KGeIO$_{6}$ in P312, No. 149 by HSE06, of the electrons alone, at long wavelengths => Δn 0.229, n 1.663
Gd3As2Te in C2/m by HSE => theoretical E$_{g}$ 0.00 eV
Al$_{5}$Si in P4/mmm, No. 123 by r²SCAN => electrical resistivity of a square nanowire 8 nm wide at 300 K (r2SCAN) 10.5 micro-ohm cm
TbVO$_{4}$ in I4$_{1}$/amd, No. 141, (100) facet by r²SCAN => surface energy 0.65 J m-2
rhombohedral LaAlO$_{3}$ in R$\bar{3}$c, No. 167 by Boltzmann equation in r2SCAN => coherence fraction κ$_{C}$/(κ$_{P}$ + κ$_{C}$) at 300 K from r2SCAN BTE calculations 7.79 %, κ$_{ph}$ anisotropy ratio (max/min, 300 K, r2SCAN-BTE) 1.25, smallest principal value of the lattice thermal conductivity tensor at 300 K from the Boltzmann transport equation with r²SCAN 9.01 W m⁻¹ K⁻¹, mean phonon Γ/ω (r2SCAN, 300 K) 2.1 %, average lattice thermal conductivity at 300 K from the Boltzmann transport equation with r2SCAN 9.76 W m⁻¹ K⁻¹; vs experiment: thermal conductivity 11.5 W/(m K) (295 K, dc heated bar)
La$_{4}$ThSb$_{5}$ in I4/m, No. 87 by the bands' velocities (r2SCAN, with PBEsol's spin-orbit correction) => plasma frequency ω$_{p}$ (r²SCAN, with any spin-orbit correction) 2.70 eV
2H-NbSe$_{2}$ by optB86b-vdW => mean atomic volume 21.5 Å3/atom; vs experiment: volume 21.44 Å³/atom (diffraction)
stannite-type Cu$_{2}$HgSiTe$_{4}$, temperature: 900, bands: hse06, carriers: electrons, doping: 19 by strained cells' stresses (r2SCAN) => longitudinal (P-wave) modulus fed into AMSET 86 GPa